At the N12 level, NH4At [Imm2, orthorhombic] shows a lowest Γ-point phonon frequency excluding acoustic modes (imaginary reported as negative) of 74.29 cm^-1, a mean electronic dielectric constant ε∞ of 3.006 and a n_avg (long-wavelength limit, mean over directions) of 1.734.

As measured, Ba3Lu4O9 (R3) has a band gap of 5.64 eV (powder, diffuse reflectance). According to r²SCAN+SOC, Ba3Lu4O9 [R3, rhombohedral] has a calculated VBM–CBM gap of 3.77 eV.